According to HISS, S-site P in InSY3 [Cmcm, #63] (1 in 6) has an electronic DOS in a window of about ±0.4 eV centered on the Fermi energy of 0.564 states/eV per atom.
According to HSE06 hybrid DFT, a (110) slab of ordered Ta0.8Nb0.2Ir [P4/mmm, #123] (8.1 Å film) has a workfunction of 4.70 eV.
According to r²SCAN+D3(BJ), a 2D form of SSb2Se2 [R3m, #160] (2 layers) has a calculated direct band gap of 0.527 eV. When SSb2Se2 (alloy, Pnma) is measured, the band gap is 1.25 eV (nanostructure, optical absorption).
At the HSE06 hybrid DFT level, the (100) surface of YbFe4Ge2 [P42/mnm] (10.6 Å film) (remark: doubtful) shows a workfunction of 4.48 eV.
At the PET-MAD-S 1.6 (machine-learned potential) level, the (110) surface of Ca2Ta2O7 [C2/m] (10.9 Å film) shows a surface energy γ of 0.88 J/m^2.
At the DFT (PBEsol) level, Mn substituting for Ti in Ti2Pt3Ni3 [Pmmm] (1 in 8) shows a ΔE_sub of 1.71 eV.
According to r2SCAN meta-GGA, the neutral Al vacancy (site 2 of 4) in Al4As2Ga3Sb5 [P1, #1] (28-atom cell) has a calculated largest eigenvalue gap in the neighborhood of the Fermi level of 0.605 eV and a calculated energy separation between the highest filled and lowest empty states of 0.000 eV.
According to r2SCAN meta-GGA, the neutral Cs vacancy in AgCl6Cs2Ir [Fm-3m, #225] (30-atom cell, from the pure elements) (remark: doubtful: it includes the strain energy of another functional's geometry) has a defect formation enthalpy ΔH_f of 4.87 eV.
At the r²SCAN+SOC level, a (101) slab of Hf2Ir3Mg [P4/mmm, #123] (9.0 Å film) shows an electronic DOS in a window of about ±0.2 eV centered on the Fermi energy of 0.436 states/eV per atom.
According to optB88-vdW, the (100) surface of ZrPt7Si2 [I4/mmm] (7.9 Å film) (remark: doubtful: it includes the strain energy of another functional's geometry) has a surface energy γ of 2.08 J/m^2.
At the DFT (PBEsol) level, a neutral Sr interstitial in Ga2NiPtSr [P4/nmm, #129] (30-atom cell, from the pure elements) shows a defect formation enthalpy ΔH_f of 3.11 eV.
According to r²SCAN+rVV10, Mg5Ag4Zn [P4/mmm] has an electronic DOS in a window of about ±0.2 eV centered on the Fermi energy of 0.237 states/eV per atom.
At the DFT (PBEsol) level, AuCa3Pd2 [Cmmm, #65] shows a calculated E_g of 0.00 eV.
According to DFT-LDA, PtSiTi [P6_3mc, #186] has an electronic DOS in a window of about ±0.4 eV centered on the Fermi energy of 0.456 states/eV per atom.
At the DFT (PBEsol) level, a neutral Nb-on-Al antisite defect (site 3 of 6) in Al6NbNi3Ta2 [Cm, #8] (36-atom cell) shows an electronic DOS in a window of about ±0.4 eV centered on the Fermi energy of 0.661 states/eV per atom.
At the AM05 level, BiNbZr2 [P4/mmm, #123] (remark: doubtful: it includes the strain energy of another functional's geometry) shows a formation energy of -0.20 eV per atom.
At the r2SCAN meta-GGA level, the (001) surface of SrRh2As2 [P21/c] (8.4 Å film) shows a workfunction of 3.96 eV.
According to rVV10, HHfITe [R3m, #160] has a calculated direct band gap of 1.847 eV.
According to EV93, Ba-site Ca (next to 8 As and 6 Pd) in As3Ba2Pd3 [Immm, #71] (1 in 8) has an electronic DOS in a window of about ±0.4 eV centered on the Fermi energy of 0.362 states/eV per atom.
At the DFT-LDA level, ordered Hf0.25Zr0.75S2 [R-3m, #166] shows an incompressibility of 41 GPa.
At the optB88-vdW level, a (110) slab of Au4Ga2Y3 [C2/m, #12] (8.2 Å film) shows a calculated E_g of 0.00 eV.
According to DFT (PBEsol), O-site Cl (5-fold site) in Cd2SnO4 (cadmium stannate) [Pbam, #55] (1 in 16) has a calculated largest eigenvalue gap in the neighborhood of the Fermi level of 0.212 eV and a calculated energy separation between the highest filled and lowest empty states of 0.000 eV.
According to rev-vdW-DF2, the (100) surface of Cs2TcBr4I2 [I4/mmm] (15.5 Å film) has a workfunction of 5.47 eV.
At the r2SCAN meta-GGA level, a (10-11) slab of Cu2LaP2 (about 12 Å thick (on the ordered crystal's own axes), with Zr for the outermost La) shows an electronic DOS in a window of about ±0.2 eV centered on the Fermi energy of 0.443 states/eV per atom.
At the r²SCAN+rVV10 level, a (001) slab of IrScY [Pnma, #62] (8.6 Å film) (remark: doubtful: it includes the strain energy of another functional's geometry) shows a surface energy γ of 1.35 J/m^2.
According to HSE06 hybrid DFT, the (001) surface of AgAuTe [C2/m] (11.1 Å film) has a calculated E_g of 0.00 eV.
According to BEEF-vdW, a (11-20) slab of AsCTi2 [R-3m, #166] (7.9 Å film) (remark: doubtful: it includes the strain energy of another functional's geometry) has a surface energy γ of 1.80 J/m^2.
According to PBEsol+SOC, Ni3Sn-type Pt3U (remark: doubtful) has an electronic DOS in a window of about ±0.2 eV centered on the Fermi energy of 1.753 states/eV per atom, a max. atomic spin moment m_s of 0.835 μB and a highest atom-resolved orbital moment m_L in absolute value of 1.306 μB. When Pt3U (P63/mmc) is measured, the ordered moment is 0.02 μB (MgCd3 type, for U, approximate value, neutron diffraction).
At the HSE06 hybrid DFT level, Al2FeMn [Fm-3m, #225] (remark: doubtful: it includes the strain energy of another functional's geometry) shows a formation energy of 0.03 eV per atom.
According to WC, the neutral Ta vacancy (site 2 of 3) in C6Hf2Ta3V [P3m1, #156] (48-atom cell, from the pure elements) (remark: doubtful: it includes the strain energy of another functional's geometry) has a defect formation enthalpy ΔH_f of 5.93 eV.
According to DFT-LDA, Ag-site Li in Ag2CuSbSe4 [I-42m, #121] (1 in 8) has an electronic DOS in a window of about ±0.4 eV centered on the Fermi energy of 0.349 states/eV per atom.
At the DFT (PBEsol) level, a (101) slab of GeZr2 [I4/mcm, #140] (6.2 Å film) shows an electronic DOS in a window of about ±0.2 eV centered on the Fermi energy of 1.054 states/eV per atom.